Simulation summary

crystal & symmetry & case & experiment & method & result \\
\hline
CdO & No. 225 & - & density = 8150 kg/m³ (cubic, 298 K), a = 4.68 Å (cubic) & GGA-PBE & mass per unit volume 7.796 g cm⁻³; mean nearest-neighbour distance 2.391 Å; unit cell dimension a 4.783 Å; ⟨d⟩ from the Cd site to its 6 NNs 2.391 Å \\
HfZr2TaN4 & P4mm & - & - & GGA-PBE & mass per unit volume 10.65 g cm⁻³; mean nearest-neighbour distance 2.239 Å; unit cell dimension a 3.206 Å; c-axis lattice parameter 9.069 Å; ⟨d⟩ from the Ta site to its 6 NNs 2.257 Å \\
AgSTeY & No. 160 & - & - & GGA-PBEsol & mass per unit volume 6.260 g cm⁻³; mean nearest-neighbour distance 2.794 Å; unit cell dimension a 4.157 Å; c-axis lattice parameter 18.95 Å; ⟨d⟩ from the Y site to its 6 NNs 2.894 Å \\
O$_{8}$Si$_{3}$Zr & No. 12 & - & - & GGA-PBEsol & mass per unit volume 4.656 g cm⁻³; mean nearest-neighbour distance 1.815 Å; unit cell dimension a 8.587 Å; lattice parameter b 5.771 Å; c-axis lattice parameter 4.372 Å; lattice parameter β (conventional cell) 92.52 ° \\
Al$_{2}$GeO$_{5}$ & No. 62 & - & - & GGA-PBEsol & mass per unit volume 3.894 g cm⁻³; mean nearest-neighbour distance 1.757 Å; unit cell dimension a 7.807 Å; lattice parameter b 5.907 Å; c-axis lattice parameter 7.641 Å; ⟨d⟩ from the Ge site to its 4 NNs 1.753 Å \\
double perovskite GaO$_{6}$Sr$_{2}$Ta & No. 225 & - & - & GGA-PBEsol & mass per unit volume 7.065 g cm⁻³; mean nearest-neighbour distance 2.134 Å; unit cell dimension a 7.887 Å; ⟨d⟩ from the Ta site to its 6 NNs 1.974 Å \\
MgSe$_{4}$Zn$_{3}$ & No. 160 & - & - & GGA-PBEsol & mass per unit volume 4.773 g cm⁻³; mean nearest-neighbour distance 2.454 Å; unit cell dimension a 4.034 Å; c-axis lattice parameter 39.73 Å; ⟨d⟩ from the Se site to its 4 NNs 2.475 Å \\
rutile F$_{2}$Mg & No. 136 & - & density = 3.18 g/cm³ (Irtran 1), a = 4.621 Å (tetragonal) & GGA-PBEsol & mass per unit volume 3.142 g cm⁻³; mean nearest-neighbour distance 1.989 Å; unit cell dimension a 4.637 Å; c-axis lattice parameter 3.063 Å; ⟨d⟩ from the Mg site to its 6 NNs 1.998 Å \\
InLi$_{3}$ & No. 225 & - & - & GGA-PBE & mass per unit volume 3.069 g cm⁻³; mean nearest-neighbour distance 2.878 Å; unit cell dimension a 6.646 Å; ⟨d⟩ from the In site to its 8 NNs 2.878 Å \\
Al$_{2}$BiO$_{6}$Sc & No. 155 & - & - & GGA-PBEsol & mass per unit volume 6.623 g cm⁻³; mean nearest-neighbour distance 1.955 Å; unit cell dimension a 5.248 Å; c-axis lattice parameter 12.73 Å; ⟨d⟩ from the Sc site to its 12 NNs 2.627 Å \\
As$_{8}$Li$_{16}$OTa$_{2}$ & No. 148 & - & - & GGA-PBEsol & mass per unit volume 3.923 g cm⁻³; mean nearest-neighbour distance 2.394 Å; unit cell dimension a 7.211 Å; c-axis lattice parameter 30.69 Å; ⟨d⟩ from the As site to its 8 NNs 2.603 Å \\
AgLiMn$_{2}$O$_{4}$ & No. 10 & alternating spin-up and spin-down (001) planes & - & GGA-PBE & mass per unit volume 5.413 g cm⁻³; mean nearest-neighbour distance 1.999 Å \\
GeInSbS4 & R3m & - & - & rev-vdW-DF2 & mass per unit volume 4.593 g cm⁻³; mean nearest-neighbour distance 2.609 Å; unit cell dimension a 3.844 Å; c-axis lattice parameter 37.08 Å; ⟨d⟩ from the In site to its 6 NNs 2.672 Å \\
CdO$_{6}$Sc$_{2}$Zn$_{2}$ & No. 160 & - & - & GGA-PBEsol & mass per unit volume 5.052 g cm⁻³; mean nearest-neighbour distance 2.022 Å; unit cell dimension a 3.366 Å; c-axis lattice parameter 43.11 Å; average Sc-site bond length (first coordination sphere) 2.100 Å \\
HfTaO4 & R-3m & - & - & GGA-PBE & mass per unit volume 10.97 g cm⁻³; mean nearest-neighbour distance 2.178 Å; unit cell dimension a 3.548 Å; c-axis lattice parameter 17.64 Å; ⟨d⟩ from the Ta site to its 8 NNs 2.175 Å \\
CO$_{4}$Si & No. 125 & - & - & GGA-PBE & mass per unit volume 4.138 g cm⁻³; mean nearest-neighbour distance 1.525 Å; unit cell dimension a 4.640 Å; c-axis lattice parameter 3.880 Å; ⟨d⟩ from the Si site to its 8 NNs 2.004 Å \\
Al$_{6}$CoNiRu & No. 164 & P-3m1-ordered, unlike-pair fraction 33% & - & GGA-PBEsol & mass per unit volume 4.578 g cm⁻³; mean nearest-neighbour distance 2.436 Å; unit cell dimension a 4.014 Å; c-axis lattice parameter 19.79 Å \\
Co2Ag2AlSb & P3m1 & - & - & GGA-PBE & mass per unit volume 8.039 g cm⁻³; mean nearest-neighbour distance 2.552 Å; unit cell dimension a 4.095 Å; c-axis lattice parameter 6.860 Å; ⟨d⟩ from the Sb site to its 4 NNs 2.568 Å \\
Pb$_{4}$SeSnTe$_{4}$ & No. 160 & - & - & rev-vdW-DF2 & mass per unit volume 7.731 g cm⁻³; mean nearest-neighbour distance 3.189 Å; unit cell dimension a 4.536 Å; c-axis lattice parameter 55.58 Å; ⟨d⟩ from the Pb site to its 6 NNs 3.230 Å \\
MnPd3 & Pm-3m & - & - & LDA & mass per unit volume 11.22 g cm⁻³; mean nearest-neighbour distance 2.695 Å; unit cell dimension a 3.811 Å; ⟨d⟩ from the Pd site to its 12 NNs 2.695 Å \\
Se$_{7}$SnZn$_{6}$ & No. 139 & - & - & GGA-PBE & mass per unit volume 6.126 g cm⁻³; mean nearest-neighbour distance 2.635 Å; unit cell dimension a 3.879 Å; c-axis lattice parameter 38.33 Å; ⟨d⟩ from the Zn site to its 6 NNs 2.735 Å \\
rock-salt RbF & Fm-3m & -1% biaxial strain in the (110) plane & unstrained RbF (rock salt, Fm-3m): density = 3.843 g/cm³ (polycrystal) & GGA-PBE & mass per unit volume 3.707 g cm⁻³; mean nearest-neighbour distance 2.843 Å; shortest Rb nearest-neighbour distance 2.843 Å; longest Rb bond length in the first coordination shell 2.869 Å; lattice strain Δd/d$_{0}$ of the (110) planes 0.812 % \\
Mg$_{4}$N$_{8}$SiSnZr$_{2}$ & No. 1 & - & - & GGA-PBE & mass per unit volume 4.171 g cm⁻³; mean nearest-neighbour distance 1.983 Å; unit cell dimension a 5.271 Å; lattice parameter b 5.910 Å; c-axis lattice parameter 6.883 Å; ⟨d⟩ from the Zr site to its 4 NNs 2.083 Å \\
GaNaO$_{2}$ & No. 33 & - & density = 3.91 g/cm³ (β-NaFeO2 type), a = 5.498, b = 7.206, c = 5.298 Å (diffraction, on the paper's own axes) & GGA-PBEsol & mass per unit volume 3.923 g cm⁻³; mean nearest-neighbour distance 1.956 Å; unit cell dimension a 5.533 Å; lattice parameter b 7.187 Å; c-axis lattice parameter 5.309 Å; ⟨d⟩ from the Na site to its 4 NNs 2.306 Å \\
Ni$_{2}$PdPt & No. 10 & - & - & GGA-PBEsol & mass per unit volume 13.54 g cm⁻³; mean nearest-neighbour distance 2.594 Å; unit cell dimension a 4.451 Å; lattice parameter b 2.663 Å; c-axis lattice parameter 4.616 Å; lattice parameter β (conventional cell) 110.2 ° \\
LiPdPt$_{3}$ & No. 11 & - & - & GGA-PBEsol & mass per unit volume 16.23 g cm⁻³; mean nearest-neighbour distance 2.678 Å; unit cell dimension a 4.663 Å; lattice parameter b 2.717 Å; c-axis lattice parameter 11.40 Å; lattice parameter β (conventional cell) 98.30 ° \\
INPd$_{2}$ & No. 77 & - & - & GGA-PBE & mass per unit volume 6.710 g cm⁻³; mean nearest-neighbour distance 2.097 Å; unit cell dimension a 7.473 Å; c-axis lattice parameter 6.271 Å; ⟨d⟩ from the I site to its 2 NNs 2.712 Å \\
NbO$_{6}$Pb$_{2}$Sn & No. 123 & - & - & GGA-PBE & mass per unit volume 8.485 g cm⁻³; mean nearest-neighbour distance 2.206 Å; unit cell dimension a 4.132 Å; c-axis lattice parameter 8.276 Å; ⟨d⟩ from the Nb site to its 6 NNs 2.037 Å \\
Ge$_{7}$Pb$_{6}$Sn & No. 5 & - & - & GGA-PBEsol & mass per unit volume 7.117 g cm⁻³; mean nearest-neighbour distance 2.709 Å; unit cell dimension a 14.09 Å; lattice parameter b 6.289 Å; c-axis lattice parameter 9.951 Å; lattice parameter β (conventional cell) 98.19 ° \\
Hf$_{2}$MoN$_{4}$Zr & No. 99 & - & - & GGA-PBE & mass per unit volume 10.86 g cm⁻³; mean nearest-neighbour distance 2.194 Å; unit cell dimension a 3.188 Å; c-axis lattice parameter 9.031 Å; ⟨d⟩ from the Zr site to its 6 NNs 2.270 Å \\
rock-salt CHf & - & under biaxial strain of -0.5% in the (110) plane & unstrained CHf (NaCl type, Fm-3m): density = 12.67 g/cm³ (X-ray density) & GGA-PBEsol & mass per unit volume 13.05 g cm⁻³; mean nearest-neighbour distance 2.291 Å; shortest C nearest-neighbour distance 2.291 Å; longest C bond length in the first coordination shell 2.300 Å; lattice strain Δd/d$_{0}$ of the (110) planes 0.272 % \\
BiGeS$_{4}$Sb & No. 160 & - & - & rev-vdW-DF2 & mass per unit volume 5.318 g cm⁻³; mean nearest-neighbour distance 2.714 Å; unit cell dimension a 3.932 Å; c-axis lattice parameter 37.19 Å; average S-site bond length (first coordination sphere) 2.793 Å \\